CaLa3Co3C3 [Amm2] by DFT-r2SCAN -> magnetization M 0.00 μB/atom
americium ruthenium phosphide AmRu2P2 [No. 139] by DFT-r2SCAN -> formation energy from the elements -1.02 eV per atom
zirconium tin sulfide Zr5Sn2S12 [No. 164] by DFT-PBE -> magnetization M 0.00 μB/atom
alpha-gallium phosphate by DFT-r2SCAN -> volumetric mass density 3.55 g/cc, signed distance to the hull of all other phases (positive above) -60 meV/atom, cohesive energy of the solid 5.24 eV per atom; vs measured: density 3570 kg/m³
barium strontium fluoride Ba3SrF8 [No. 139] by PBE0 -> V/N 19.0 Å3/atom
SrCaAg2As2 [P-3m1] by DFT-HSE06 -> calculated minimum vertical gap between the valence and conduction bands 0.31 eV, volumetric mass density 5.75 g/cc, signed distance to the hull of all other phases (positive above) 21 meV/atom
yttrium cobalt iodide Y6CoI10 [No. 2] by r2SCAN+U+rVV10 -> maximum magnetic moment on an individual atom 1.42 μB, magnetic polarization J 0.00 T, E(lowest non-FM order) − E(FM) -2 meV per magnetic atom
cesium lithium cadmium oxide CsLiCd3O4 [No. 8], gap: HSE06, wavelength: 450, thickness: 500 by r2SCAN with independent particles and HSE06's gap, where absorption reaches 1 per μm -> threshold energy hν for an absorption coefficient of 1 per micron 1.85 eV
RhSiB [No. 216] by DFT-r2SCAN -> magnetization M 0.00 μB/atom
Li2SeBr6 [No. 148] by r2SCAN+rVV10 -> formation energy from the elements -0.86 eV per atom
Os3W7B2C6 [No. 187] by DFT-r2SCAN -> formation energy from the elements -0.18 eV per atom
cesium gadolinium telluride Cs5GdTe4 [No. 82] by DFT-PBE -> V/N 64.3 Å3/atom
zinc indium sulfide Zn3In2S6 [No. 156] by DFT-HSE06 -> calculated electronic band gap 0.74 eV; vs measured: optical gap 2.74 eV (extrapolated as for an indirect gap, at room temperature, by diffuse reflectance, on a powder)
B2 MgY, (110) slab by DFT-r2SCAN -> surface energy σ 1.05 J/m^2
lithium zinc fluoride LiZnF3 [No. 62] by DFT-r2SCAN -> formation energy from the elements -2.79 eV per atom
anti-K2NiF4-type Ca4As2O by diffusion Monte Carlo on cohesion (with LDA's fixed nodes) -> atomisation energy per atom calculated with diffusion QMC 4.07 eV per atom
cesium nickel oxide Cs2NiO3 [No. 2] by r2SCAN+U -> maximum magnetic moment on an individual atom 1.13 μB, magnetic polarization J 0.00 T, E(lowest non-FM order) − E(FM) -1 meV per magnetic atom
stage-1 potassium graphite by r2SCAN+rVV10 -> volumetric mass density 2.01 g/cc, signed distance to the hull of all other phases (positive above) -11 meV/atom, cohesive energy of the solid 7.00 eV per atom, Fermi-level density of states 0.20 per eV per atom
cesium barium tin telluride Cs2BaSnTe4 [No. 121] by r2SCAN+rVV10 -> formation energy from the elements -1.16 eV per atom
BaMo(PO4)2 [C2/m] by DFT-r2SCAN -> maximum magnetic moment on an individual atom 1.06 μB; vs measured: ordered moment 1.42 μB (for Mo, with a calculated covalent form factor, at 1.5 K, by neutron diffraction, on a powder)
NH4PCl4 [No. 2] by r2SCAN+D4 -> V/N 18.4 Å3/atom
yttrium actinium platinum sulfide YAcPtS3 [No. 63] by DFT-r2SCAN -> formation energy from the elements -1.95 eV per atom
Y-Au compound YAu5 [No. 216] by DFT-r2SCAN -> magnetization M 0.00 μB/atom
calcium nickel fluoride Ca2Ni3F12 [No. 148] by r2SCAN+U -> formation energy from the elements -2.78 eV per atom